- CrRuIr2 (space group P4/mmm, tetragonal): GGA-PBEsol elastic stiffness constant C12 240.8 GPa, elastic stiffness constant C13 233.3 GPa, elastic stiffness constant C33 545.8 GPa, elastic stiffness constant C44 283.5 GPa, highest spin magnetic moment among all atomic sites 1.301 μB, νH 0.229
- VRuCoIn (space group P4mm, tetragonal): GGA-PBEsol elastic stiffness constant C12 135.1 GPa, elastic stiffness constant C13 159.8 GPa, elastic stiffness constant C33 229.8 GPa, elastic stiffness constant C44 88.45 GPa, highest spin magnetic moment among all atomic sites 0.809 μB, νH 0.325
- MnAu2 (space group I4/mmm, tetragonal): GGA-PBEsol elastic stiffness constant C12 154.1 GPa, elastic stiffness constant C13 135.2 GPa, elastic stiffness constant C33 221.4 GPa, elastic stiffness constant C44 71.91 GPa, highest spin magnetic moment among all atomic sites 3.858 μB, νH 0.385; vs observed: ordered moment 3.6 μB (powder, for Mn, 0 K, neutron diffraction)
- PdNi2Al (space group P4/mmm, tetragonal): r²SCAN elastic stiffness constant C12 167.0 GPa, elastic stiffness constant C13 155.8 GPa, elastic stiffness constant C33 264.4 GPa, elastic stiffness constant C44 128.2 GPa, highest spin magnetic moment among all atomic sites 0.431 μB, νH 0.303
- GdZnSi (space group P-6m2, hexagonal): r²SCAN elastic stiffness constant C12 55.89 GPa, elastic stiffness constant C13 40.14 GPa, elastic stiffness constant C33 135.8 GPa, elastic stiffness constant C44 66.94 GPa, highest spin magnetic moment among all atomic sites 7.176 μB, νH 0.192